First-principles data

Formula & Space group & experiment & Theory & Volume [Å³ per atom] \\
\hline
Ca2Au3Ga4Al & #115 & - & r²SCAN & 19.9 \\
K2TiOSe2 & #12 & - & r2SCAN+rVV10 & 28.8 \\
Sc2ZrGa4 & #71 & - & r²SCAN & 18.9 \\
K5PuO5 & C2/c & - & r2SCAN+U & 19.8 \\
Y3CuGa3 & #12 & - & r²SCAN & 21.7 \\
BaCa2SbAs & #99 & - & r2SCAN+rVV10 & 39.4 \\
Li4AgNp3Se8 & R-3m & - & r²SCAN & 23.4 \\
Rb3NpPu3S8 & #166 & - & r2SCAN+rVV10 & 29.9 \\
Y7Zr & Fm-3m & - & r²SCAN & 32.2 \\
KMgRhCl6 & #149 & - & r2SCAN+rVV10 & 25.8 \\
La5Si3 & #193 & La5Si3 (I4/mcm): volume = 28.05 Å³/atom (diffraction) & r²SCAN & 30.2 \\
Ni3V(PO4)4 & #6 & - & r2SCAN+U & 11.0 \\
HoRu3B2 & #191 & volume = 13.01 Å³/atom (diffraction) & r²SCAN & 13.0 \\
C14 Laves phase TmRe2 & - & - & r²SCAN & 18.1 \\
Sr2Ca2Mg3 & #65 & - & r²SCAN & 36.9 \\
Ba4Zn2Ga3 & #12 & - & r²SCAN & 31.3 \\
KLiIrCl6 & #163 & - & r2SCAN+rVV10 & 25.8 \\
FeB & #141 & FeB (Pnma): volume = 8.23 Å³/atom (300 K, diffraction) & r²SCAN & 8.2 \\
ScNbNi2Sn2 & #31 & - & r²SCAN & 18.2 \\
Cu3BrF4 & #15 & - & r²SCAN & 14.0 \\
V3Rh & Immm & V3Rh (Pm-3n): volume = 13.54 Å³/atom (diffraction) & r²SCAN & 13.2 \\
CsNa2GaF6 & #146 & - & r²SCAN & 15.6 \\
ScZr2Pd9 & #123 & - & r²SCAN & 15.9 \\
La6Sb2PSe3 & #12 & - & r2SCAN+rVV10 & 30.3 \\